Simulation summary

Measurements on unstrained SiO2 (P42/mnm) find an optical gap of 8.75 eV (single crystal, 290 K, optical absorption threshold). We ran PBEsol+D3 on moganite (SiO2) (+1.5% biaxial strain in the (010) plane) and found that its calculated direct gap Eg,dir is 5.958 eV.

When SiBiS3 (P-31m, no. 162) is calculated with TASK, the calculated direct gap Eg,dir is 2.266 eV.

When Cd3MgSeTe3 (Pmm2, no. 25) is calculated with PBEsol, the calculated direct gap Eg,dir is 0.849 eV.

When ZnHgCdSnS4 (Pm, no. 6) is calculated with evGW@r2SCAN, the calculated direct gap Eg,dir is 2.966 eV.

We ran HSE06 on CdZn3Be2Se2Te4 (C2, no. 5) (+2% uniaxial strain along [100], other dimensions held) and found that its calculated direct gap Eg,dir is 2.109 eV, its energy relative to the unstrained structure is 2.484 meV/atom and its σ (uniaxial, tension positive) is 1.541 GPa.

We ran DSH on Rb3Al2GaBi3H3 (R3) and found that its calculated direct gap Eg,dir is 1.100 eV.

Experiment gives ZnS0.4Se0.6 (alloy, F-43m) a band gap of 2.83 eV (film, optical transmittance). When Zn5S2Se3 (Imm2, no. 44) (-2.4% uniaxial strain along [010]) is calculated with HSE06, the calculated direct gap Eg,dir is 2.694 eV.

When SrSnV2O8 (P-3m1) (-4.5% biaxial strain in the (11-20) plane, other dimensions held) is calculated with DD-RSH-CAM, the calculated direct gap Eg,dir is 7.067 eV.

We ran DD-r2SCANH on GaCs2Cl5 (I4mm, no. 107) (on the lattice of Cs2InCl5) and found that its calculated direct gap Eg,dir is 7.315 eV.

We ran HSE06+D3(BJ) on MgS2O6 (R3, no. 146) and found that its calculated direct gap Eg,dir is 7.464 eV, its arithmetic mean of the Voigt and Reuss shear moduli is 12.83 GPa, its VRH Young's modulus is 31.56 GPa, its single-crystal elastic constant C11 is 77.17 GPa, its single-crystal elastic constant C12 is 12.45 GPa and its single-crystal elastic constant C13 is -2.26 GPa.

We ran PBEsol on IrRbTe2 (P63/mmc, no. 194) and found that its calculated direct gap Eg,dir is 0.815 eV.

When SrClBr (R-3m, no. 166) (on the lattice of BaClBr) is calculated with DD-RSH-CAM, the calculated direct gap Eg,dir is 7.499 eV.

When BiAlO3 (R-3) is calculated with r2SCAN, the calculated direct gap Eg,dir is 3.798 eV.

We ran PBEsol on SnTiZn2O6 (R3, no. 146) (on the lattice of Zn2TiGeO6) and found that its calculated direct gap Eg,dir is 3.087 eV.

We ran mBEEF on Bi2SrS6 (P-31m, no. 162) (+1% uniaxial strain along [1-100]) and found that its calculated direct gap Eg,dir is 0.421 eV.

When CdPbSSe (P3m1, no. 156) is calculated with r2SCAN, the calculated direct gap Eg,dir is 1.804 eV.

We ran HSE06 on AlGa3PSb3 (Cm, no. 8) (+1% biaxial strain in the (010) plane) and found that its calculated direct gap Eg,dir is 0.660 eV.

We ran r2SCAN on LiSe2 (P21/c, no. 14) and found that its calculated direct gap Eg,dir is 0.516 eV.

We ran r2SCAN on Cd3HgSe2Te2 (Cmm2, no. 35) and found that its calculated direct gap Eg,dir is 0.510 eV.

When tetragonal BaO2 (-1.5% uniaxial strain along [110]) is calculated with PBEsol+D3(BJ), the calculated direct gap Eg,dir is 2.095 eV.

We ran r2SCAN0 on Ca3BN3 (P4/mmm, no. 123) and found that its calculated direct gap Eg,dir is 2.262 eV.

We ran HSE06 on SnB2TiS6 (R-3, no. 148) (+1% biaxial strain in the (0001) plane, other dimensions held) and found that its calculated direct gap Eg,dir is 1.302 eV, its energy relative to the unstrained structure is 2.112 meV/atom and its mean in-plane stress σ∥ (positive = tensile) is 1.641 GPa.

We ran PBE0 on HgZn3Ba4As4 (P1, no. 1) (on the lattice of Ca4Zn3HgAs4) and found that its calculated direct gap Eg,dir is 1.448 eV.

We ran HSE06 on Sc2Te3 (C2/c, no. 15) (at 2 GPa) and found that its calculated direct gap Eg,dir is 0.835 eV.

Measurements on ZnGeN2 (orthorhombic, Pna21) find a band gap of 3.3 eV. We ran r2SCANh on ZnGeN2 (I-42d, no. 122) and found that its calculated direct gap Eg,dir is 2.804 eV.

We ran TPSSh on RbKAu2SeS (Amm2) (+1% biaxial strain in the (001) plane) and found that its calculated direct gap Eg,dir is 2.915 eV.

When Al6As5Sb (P3m1, no. 156) (-1.5% biaxial strain in the (0001) plane) is calculated with PBE0-1/3, the calculated direct gap Eg,dir is 2.770 eV.

When Ca5SrP3At3 (Cm, no. 8) (at 3 GPa) is calculated with r2SCAN, the calculated direct gap Eg,dir is 2.145 eV.

We ran PBEsol on RuAl2 (Fddd) (remark: doubtful: the gap is so narrow that the bands may be crossed or inverted) and found that its calculated direct gap Eg,dir is 1.228 eV.

We ran LDA on Bi2O2Se (I4/mmm, no. 139) and found that its calculated direct gap Eg,dir is 1.528 eV.

We ran GLLB-SC on PbK2Se2O8 (R-3m, no. 166) (-0.8% biaxial strain in the (11-20) plane) and found that its calculated direct gap Eg,dir is 6.618 eV.

We ran HSE06 on Al2Mg2CaN4 (Cm, no. 8) and found that its calculated direct gap Eg,dir is 3.518 eV.